First-principles data

Ga2Ta3 (P4/mbm) by PBEsol => calculated band gap 0.00 eV
Ge4SnSiN8 (R3m) by LDA => calculated band gap 1.66 eV
ordered Cd0.5Hg0.5S, (11-20)-oriented film, film thickness ~8 Å, {110}-oriented with respect to the parent cubic axes by HSE06@PBE => calculated band gap 1.92 eV
hexagonal CsMgCl3 (P63/mmc), (11-20) surface, 7.5 Å film by PBE => calculated band gap 4.75 eV; vs experimental value: bulk CsMgCl3 (P63/mmc): band gap 8.5 eV